DFT results

According to PET-OMat-S (machine-learned potential), MoFe2ScN [P4/mmm] has a cell volume per atom of 12.6 A^3/atom. At the DFT (PBEsol) level, MgPb₂SnS₄ (magnesium lead tin sulfide) [P2/m] (under uniaxial strain of +1.2% in the [100] direction) shows a cell volume per atom of 23.3 A^3/atom. At the r2SCAN meta-GGA level, SrRhSi₆ (strontium rhodium silicide) [P4/mmm] shows a cell volume per atom of 17.2 A^3/atom. At the DFT (PBEsol) level, intermetallic Hf₂TaNi [P4/mmm] shows a cell volume per atom of 17.5 A^3/atom. According to TM, NiAs-type scandium monotelluride (under uniaxial strain of -1.5% in the [112̄0] direction) has a cell volume per atom of 24.7 A^3/atom. At the r2SCAN meta-GGA level, LuZr₃N₄ (lutetium zirconium nitride) [Pm3̄m] shows a cell volume per atom of 12.3 A^3/atom. According to PET-OMAD-S (machine-learned potential), La₂AsSe [Pmmn] has a cell volume per atom of 28.2 A^3/atom. At the PET-OMAD-S (machine-learned potential) level, ordered Ga₀.₅Al₀.₅As [P2/m] shows a cell volume per atom of 23.4 A^3/atom. According to r2SCAN meta-GGA, ordered CdS₀.₅Te₀.₅ [P3m1] has a cell volume per atom of 30.1 A^3/atom. At the HSE06 hybrid DFT level, KCuO (potassium copper oxide) [I4/mmm] shows a cell volume per atom of 20.1 A^3/atom. Experiment gives it a volume of 19.82 Å³/atom (diffraction). At the vdW-DF-cx level, TiSe2 [I41/amd] shows a cell volume per atom of 21.4 A^3/atom. When TiSe2 (P-3m1) is measured, the volume is 21.60 Å³/atom (diffraction). According to SOGGA11, KRbAuBr₃I [Pm] has a cell volume per atom of 51.2 A^3/atom.